1. Mg<sub>4</sub>NiPdGe<sub>2</sub> (magnesium nickel palladium germanide) (P-6m2): r2SCAN electronic density of states near the Fermi level (within about 0.2 eV) 0.285 states/eV per atom
2. Sc<sub>3</sub>IrO<sub>6</sub> (scandium iridium oxide) (R-3): SevenNet-l3i5 (machine-learned potential) cell volume per atom 12.1 Å3/atom
3. La2S2HF (P-6m2), on the lattice of La2Se2HF: rSCAN CBM effective mass 0.57 m_e
4. intermetallic Co<sub>4</sub>PtPd<sub>2</sub>Ni<sub>3</sub> (P4mm), at p = 20 GPa: r2SCAN magnetic moment per atom 1.06 Bohr magnetons per atom
5. Ni9Al2Si (P4/mmm), at 1.5 GPa: r2SCAN unit cell dimension a 3.496 Å, cell length c 10.48 Å, mass density 7.909 g/cm³, mean distance to the closest neighbouring atom 2.450 Å, d<sub>min</sub>(Al–first shell) 2.472 Å, longest Al bond length in the first coordination shell 2.506 Å
6. ZrS (zirconium sulfide) (P4/nmm), -2% axial strain in the [100] direction: MACE-MPA-0 (machine-learned potential) cell volume per atom 18.0 Å3/atom [experiment: unstrained ZrS (P4/nmm): volume = 19.88 Å³/atom (diffraction)]
7. BAl3As2P2 (Pm): LAK formation enthalpy -0.40 eV per atom
8. Ca<sub>2</sub>LaBiO<sub>6</sub> (calcium lanthanum bismuth oxide) (R-3): r2SCAN lowest ω<sub>opt</sub>(Γ) (< 0 if imaginary) 126.6 cm^-1